DFT results

compound	space group	system	method	remark	result	lab value
BiCa2SbO6	R3, #146	neutral calcium-on-antimony antisite defect, supercell size: 40 atoms	HSE06	-	computed largest spacing between adjacent energy levels near the Fermi level 1.603 eV; computed gap between the highest occupied and lowest unoccupied levels 1.125 eV; total magnetization of the cell 3 μ_B; largest on-site spin moment 0.337 μ_B	-
WRh2Co	Ama2	neutral Co-on-W antisite, 32-atom cell	rMS-RPBEl	doubtful	total magnetization of the cell 13 μ_B	-
CoNbB2	Pnma, #62	-	PBEsol	-	average volume per atom 9.4 Å3/atom	volume 9.72 Å³/atom (diffraction)
Ga4InNAs4	Cm, #8	neutral arsenic vacancy (site 4 of 4), 30-atom cell, chemical potentials of the pure elements	PET-OMat-S (machine-learned potential)	-	formation energy E_f 1.95 eV	-
Sn3Y4La2O2	I4/mmm, #139	(101) face, 9.1 Å thick layer	r2SCAN+rVV10	-	ionization energy 2.71 eV	-
SrRaBr4	R-3m, #166	neutral bromine vacancy (10-fold site), supercell size: 24 atoms	r²SCAN	-	computed largest spacing between adjacent energy levels near the Fermi level 3.974 eV; computed gap between the highest occupied and lowest unoccupied levels 0.299 eV	-
Cu13Pt2	P-1, #2	(010) face, 10.7 Å thick layer	r²SCAN	-	E_vac − EF 4.64 eV	-
ScAl2	P6/mmm	(11-20) surface, 8.9 Å film	mBEEF	doubtful: it includes the strain energy of another functional's geometry	surface energy 1.28 J/m2	-
Al4Fe8U	I4/mmm, #139	cobalt atom occupying an iron lattice site (site 2 of 2), 6.25% Co substitution	PBEsol	doubtful: differences from other cells or methods may come from unequal k-meshes, smearings or other settings	total magnetization of the cell 20.05 μ_B	-
PdCs2TeO6	P-3m1, #164	neutral interstitial krypton atom, 30-atom cell, chemical potentials of the pure elements	PBEsol	-	formation energy E_f 2.03 eV	-
Al2Ga2InP5	I-4m2, #119	neutral phosphorus vacancy (next to 2 Al and 2 Ga), 30-atom cell, chemical potentials of the pure elements	PBEsol	-	formation energy E_f 3.69 eV	-
Au3TlO6	C2/m, #12	two-dimensional (2D) nanosheet, 1 monolayer	MS-B86bl	-	computed band-gap energy 1.98 eV	-
Ni3PtCo2	Amm2, #38	(010) face, 5.1 Å thick layer	PBEsol	doubtful: the cells may differ in a second way, such as a distortion that only some of them made, so their differences needn't come from the stated change	surface energy 2.59 J/m2	-
CuNiYMg	F-43m, #216	-	rMS-RPBEl	-	DOS within ~0.4 eV of EF 0.659 states/eV per atom	-
NaLiBe2As2	P-3m1	(11-20) surface, 9.5 Å film	r²SCAN	-	computed minimum direct band gap 1.553 eV	-
Ti3ZrGe2	I4mm, #107	-	r²SCAN	-	DOS within ~0.4 eV of EF 0.936 states/eV per atom	-
xenotime-type DyAsO4	-	-	r²SCAN	-	magnetic moment per atom 0.83 μB per atom	-
SnTiZr2Te8	P2/m, #10	-	r2SCAN+D3(BJ)	-	mean interlayer distance 6.617 angstrom	-
Cd3Zn5Te8	Cm	Sb substituting for Te (site 6 of 8), 1 in 24	LDA	doubtful	total magnetization of the cell 0.449 μ_B; largest on-site spin moment 0.161 μ_B	-
Bi3SbS2Te4	P1	neutral Bi vacancy (next to 4 S and 2 Te), 30-atom cell, from the pure elements	r2SCAN+D3(BJ)	-	formation energy E_f 2.25 eV	-
RbLiBr2	Immm	(100) surface, 6.4 Å film	r2SCAN+D3(BJ)	-	surface energy 0.35 J/m2	-
OsKF6	R-3, #148	(11-20) face, 11.3 Å thick layer	vdW-DF-C09	-	ionization energy 7.03 eV	-
SnAuNiSb	-	thin (11-20)-oriented layer, ~10 Å thick, indexed on the ordered crystal's axes, outermost Sn replaced by Ge	rev-vdW-DF2	-	E_vac − EF 4.80 eV	-
BiSrBaF2	I4mm, #107	(100) face, 8.2 Å thick layer	HSE06	-	E_vac − EF 2.75 eV	-
Sc5PS4	Immm	-	HSE06	-	DOS within ~0.2 eV of EF 0.390 states/eV per atom	-
Nb5SiAs2	C2/c, #15	-	r2SCAN+SOC	-	DOS within ~0.4 eV of EF 0.518 states/eV per atom	-
CsLiPbSe2	C2/m	(100) surface, 7.6 Å film	HSE06	-	surface energy 0.03 J/m2	-
Ca4N2ClI	R-3m, #166	(11-20) face, 9.2 Å thick layer	SOGGA	-	computed minimum direct band gap 1.177 eV	-
ZnIr3Y2	R-3m, #166	neutral iridium vacancy, 24-atom cell, chemical potentials of the pure elements	BLYP	doubtful: it includes the strain energy of another functional's geometry	formation energy E_f 1.84 eV	-
PbLi2GeS3Se	Cm, #8	(010) face, 9.2 Å thick layer	r²SCAN	-	CBM depth below vacuum 2.94 eV	-
KNaAu2Se2	Amm2	neutral Na interstitial, 24-atom cell	r²SCAN	-	maximum change in position of a host atom 1.576 angstrom	-
Pd7Y	Fm-3m, #225	neutral yttrium vacancy, supercell size: 32 atoms	r²SCAN	-	mean radial displacement of the defect's first coordination shell (positive outward) -0.078 angstrom; maximum change in position of a host atom 0.078 angstrom	-